Crystal & Space group & measured & Theory & Cell volume per atom [A^3/atom] \\
\hline
Al$_{2}$Rb$_{2}$Si$_{3}$S$_{10}$ & Fdd2, orthorhombic & - & r2SCAN+rVV10 & 25.5 \\
TiV2 & P63/mmc & - & r²SCAN & 14.9 \\
Sc2S3 & P-3m1 & - & r2SCAN+rVV10 & 21.5 \\
ReSbO$_{6}$ & P2$_{1}$/m, monoclinic & - & r²SCAN & 12.3 \\
MnFeAlSi & Pmmm & - & r²SCAN & 12.3 \\
UAu$_{2}$Tl$_{2}$Te$_{4}$ & C2/m, monoclinic & - & r2SCAN+rVV10 & 30.2 \\
Fe$_{2}$Na$_{3}$S$_{4}$ & Pnma, orthorhombic & volume = 21.00 Å³/atom (diffraction) & r²SCAN & 20.7 \\
AgSeO4 & P-1, #2 & - & r²SCAN & 15.3 \\
Sm2HfS5 & Pnma & - & r²SCAN & 20.9 \\
LiAgSiF6 & P-31c & - & r²SCAN & 12.3 \\
Ca4MgS5 & Immm & - & r²SCAN & 22.0 \\
PuTl$_{6}$O$_{12}$ & R$\bar{3}$, rhombohedral & - & r²SCAN & 14.4 \\
RhSr$_{3}$KO$_{6}$ & R$\bar{3}$c, rhombohedral & - & r²SCAN & 14.8 \\
NpPuI6 & C2/c & - & r2SCAN+rVV10 & 45.0 \\
Zn$_{4}$ZrSc & F$\bar{4}$3m, cubic & - & r²SCAN & 16.6 \\
WTeSe3I & P-1 & - & r2SCAN+rVV10 & 28.3 \\
GaZn$_{3}$Au$_{2}$ & Pmc2$_{1}$, orthorhombic & - & r²SCAN & 16.4 \\
Au$_{2}$LaAs$_{2}$ & I4/mmm, tetragonal & - & r²SCAN & 21.5 \\
Mg$_{2}$NaK$_{3}$F$_{9}$ & P$\bar{3}$m1, trigonal & - & r²SCAN & 13.7 \\
Sc2FeZnC & P4/mmm & - & r²SCAN & 15.3 \\
NiN$_{2}$H$_{6}$Br$_{2}$ & C2/m, monoclinic & - & r2SCAN+U+rVV10 & 11.7 \\
InZnPt$_{2}$ & I4/mmm, tetragonal & - & r²SCAN & 15.9 \\
CrBi$_{2}$Se$_{4}$ & C2/m, monoclinic & - & r2SCAN+rVV10 & 25.9 \\
CrIn$_{2}$F$_{6}$ & C2/m, monoclinic & - & r2SCAN+U+rVV10 & 14.3 \\